Computed values

Within GGA-PBEsol, HgCdSTe (space group P3m1) (remark: doubtful) is found to have a κ_l,avg (300 K) of 1.108 W/m·K, a phonon thermal conductivity κ_ph in the plane normal to c at 300 K of 1.212 W/m·K, a κ_ph ∥ c at 300 K of 0.898 W/m·K and an average κ_L at 300 K (isotopically pure) of 1.114 W/m·K.
Within PET-OMat-S (machine-learned potential), GaAl2As2Sb (space group I-4m2) (at 3 GPa) is found to have a κ_l,avg (300 K) of 26.50 W/m·K, a phonon thermal conductivity κ_ph in the plane normal to c at 300 K of 29.59 W/m·K and an average κ_L at 300 K (isotopically pure) of 26.85 W/m·K.
Within PET-OMAD-S (machine-learned potential), 2H-silicon carbide (space group P6_3mc) is found to have a κ_l,avg (300 K) of 491.1 W/m·K, a phonon thermal conductivity κ_ph in the plane normal to c at 300 K of 519.1 W/m·K, a κ_ph ∥ c at 300 K of 435.1 W/m·K and an average κ_L at 300 K (isotopically pure) of 554.4 W/m·K. As measured, SiC (6H, P63mc) has a thermal conductivity of 4.9 W/(cm K) (300 K), a thermal conductivity of 4.9 W/(cm K) (in the basal plane, 298 K) and a thermal conductivity of 273 W/(m K) (single crystal, along c, 300 K, semi-insulating).
Within r2SCAN meta-GGA, PbSi3 (space group C2/m) (remark: doubtful: two programs disagree under PBEsol; metallic, and in good metals electrons carry most of the heat; the lattice part leaves out scattering by electrons, so may be too high) is found to have a κ_l,avg (300 K) of 19.09 W/m·K and an average κ_L at 300 K (isotopically pure) of 19.54 W/m·K.
Within PET-MAD-S 1.6+D3(BJ) (machine-learned potential), CaI2 (space group R-3m) is found to have a κ_l,avg (300 K) of 2.206 W/m·K, a phonon thermal conductivity κ_ph in the plane normal to c at 300 K of 2.944 W/m·K, a κ_ph ∥ c at 300 K of 0.732 W/m·K and an average κ_L at 300 K (isotopically pure) of 2.214 W/m·K.
platinum ditelluride (PtTe2) (space group Fd-3m) was studied in PET-OMAD-S+D3(BJ) (machine-learned potential), where its κ_l,avg (300 K) equals 2.194 W/m·K and its average κ_L at 300 K (isotopically pure) equals 2.206 W/m·K.
Within GGA-PBEsol, ordered MgSe0.5Te0.5 (space group R-3m) (remark: doubtful) is found to have a κ_l,avg (300 K) of 2.828 W/m·K, a phonon thermal conductivity κ_ph in the plane normal to c at 300 K of 2.741 W/m·K, a κ_ph ∥ c at 300 K of 3.003 W/m·K and an average κ_L at 300 K (isotopically pure) of 2.865 W/m·K.
Within r2SCAN meta-GGA, LiInP (space group P-3m1) is found to have a κ_l,avg (300 K) of 7.715 W/m·K, a phonon thermal conductivity κ_ph in the plane normal to c at 300 K of 7.790 W/m·K, a κ_ph ∥ c at 300 K of 7.565 W/m·K and an average κ_L at 300 K (isotopically pure) of 7.737 W/m·K.
Within PET-MAD-S 1.6 (machine-learned potential), smithsonite (zinc carbonate) (space group R-3c) ((11-20) plane strained biaxially by -1%) is found to have a κ_l,avg (300 K) of 5.343 W/m·K, a phonon thermal conductivity κ_ph in the plane normal to c at 300 K of 5.188 W/m·K, a κ_ph ∥ c at 300 K of 5.654 W/m·K and an average κ_L at 300 K (isotopically pure) of 5.424 W/m·K. Experimentally, ZnCO3 (R-3c) has a thermal conductivity of 3.31 W/(m K) (polycrystal, 99% dense, 308 K, measured on a machined disk). Experimentally, unstrained ZnCO3 (smithsonite, R-3c) has a thermal conductivity of 2.56 W/(m K) (298 K).
Within PET-OMat-S (machine-learned potential), Sn3Ge2SiN8 (space group R3m) (under 6 GPa) is found to have a κ_l,avg (300 K) of 18.79 W/m·K, a phonon thermal conductivity κ_ph in the plane normal to c at 300 K of 15.11 W/m·K, a κ_ph ∥ c at 300 K of 26.15 W/m·K and an average κ_L at 300 K (isotopically pure) of 19.91 W/m·K.
Within PET-OMat-S (machine-learned potential), InAl2N3 (space group I-4m2) is found to have a κ_l,avg (300 K) of 83.31 W/m·K, a phonon thermal conductivity κ_ph in the plane normal to c at 300 K of 101.6 W/m·K and an average κ_L at 300 K (isotopically pure) of 83.81 W/m·K.
Within r2SCAN meta-GGA, GaB2NP2 (space group P3m1) (remark: doubtful) is found to have a κ_l,avg (300 K) of 126.8 W/m·K, a κ_ph ∥ c at 300 K of 76.19 W/m·K and an average κ_L at 300 K (isotopically pure) of 137.9 W/m·K.